Calculated properties

r²SCAN+rVV10 run on Ge4MgO6Sn (#25) finished: average volume per atom = 14.9 Å³/atom
PET-OMat-S (machine-learned potential) run on cubic Ag2O finished: average volume per atom = 18.6 Å³/atom [experimental value: volume = 17.98 Å³/atom (diffraction)]
PBE run on Ti3NbAl2C2 (P3m1) finished: average volume per atom = 14.1 Å³/atom
GFN1-xTB (tight binding) run on Co4IrNi2PtSi8 (#8) finished: average volume per atom = 13.6 Å³/atom
PBEsol run on AlSi2Y2 (#71) finished: average volume per atom = 19.8 Å³/atom [experimental value: volume = 20.17 Å³/atom (diffraction)]
PET-MAD-S 1.6 (machine-learned potential) run on In6P2As3Sb (Cm) finished: average volume per atom = 28.5 Å³/atom
PBE run on ordered Ta1.5Nb1.5Sn (#25) finished: average volume per atom = 19.0 Å³/atom
PBEsol run on ScInAlN3 (P3m1) finished: average volume per atom = 10.7 Å³/atom